Calculated properties

ThCl$_4$(110) surface in I4$_1$/amd, #141, 17.9 Å film by r²SCAN+rVV10 => ionization potential (IP) 8.53 eV
GaInSe$_2$ in R3m, #160, two-dimensional structure, 4 layers by DFT-LDA (remark: doubtful) => ionization potential (IP) 5.21 eV
In2TeSe in R3m, sheet, 1 layer by HSE06@PBE (remark: doubtful) => ionization potential (IP) 5.71 eV
CsCl-type CsI in Pm-3m, (110) surface, 12.7 Å film by r²SCAN => ionization potential (IP) 5.17 eV; vs measured: CsI (Pm-3m): ionisation energy = 6.4 eV (photoemission threshold)
rutile HfO2 in P42/mnm, (001) surface, 6.4 Å film by revTPSS => ionization potential (IP) 6.43 eV
GaSe in P$\bar{6}$m2, #187, two-dimensional structure, 2 layers by LDA+SOC => ionization potential (IP) 5.64 eV; vs measured: GaSe (P-6m2): ionisation energy = 5.4 eV (ultraviolet photoemission in ultrahigh vacuum)
NaLiH4N2 in Fdd2, (010) surface, 10.5 Å film by HSEsol => ionization potential (IP) 4.97 eV
akimotoite (MgSiO$_3$) in R$\bar{3}$, #148, (0001) slab, 9.1 Å film by revTPSS => ionization potential (IP) 4.88 eV
InP, (110) film, about 8 Å thick by r²SCAN+D3(BJ) => ionization potential (IP) 5.45 eV
Ga$_2$InN$_3$(100) surface in Cmc2$_1$, #36, 14.9 Å film by HSE06@PBE => ionization potential (IP) 6.86 eV
SnSrS$_2$(010) surface in P2$_1$/c, #14, 17.5 Å film by r²SCAN => ionization potential (IP) 4.05 eV
AlPO$_4$(001) surface in P2$_1$, #4, 4.5 Å film by GGA-PBE => ionization potential (IP) 8.24 eV
CeBaO$_3$(001) surface in Pnma, #62, 9.3 Å film by r²SCAN => ionization potential (IP) 5.30 eV
Cd3SSe2 in Imm2, (010) surface, 19.1 Å film by GGA-PBE => ionization potential (IP) 5.79 eV
SnBa$_2$(010) surface in Pnma, #62, 11.4 Å film by DFT-LDA => ionization potential (IP) 1.55 eV
InAlGaP$_3$(11$\bar{2}$0) surface in P3m1, #156, 4.0 Å film by HSE => ionization potential (IP) 6.11 eV
zinc-blende ZnS in F-43m, (110) surface, 7.6 Å film by GGA-PBE => ionization potential (IP) 6.03 eV; vs measured: ionisation energy = 7.5 eV ((110) face, photoemission)
GaInN$_2$(11$\bar{2}$0) surface in P3m1, #156, 6.7 Å film by revPBE+D3(BJ) => ionization potential (IP) 5.31 eV
Si2N2O, (110) film, about 14 Å thick, with As for the outermost N by HSE06@PBE => ionization potential (IP) 5.96 eV
As, two-dimensional structure by HSEsol (remark: doubtful: the cell's symmetry or starting geometry may have kept it from a lower structure) => ionization potential (IP) 4.43 eV
KSbS$_2$(001) surface in C2/c, #15, 11.9 Å film by r²SCAN => ionization potential (IP) 4.96 eV
SnAg$_2$BaSe$_4$(010) surface in I222, #23, 11.6 Å film by HSE06@PBE => ionization potential (IP) 5.97 eV
lautite (CuAsS), (100) slab, 16.9 Å film by BLYP => ionization potential (IP) 4.09 eV
t-VLaO$_4$(100) surface, 11.3 Å film by HSE => ionization potential (IP) 8.02 eV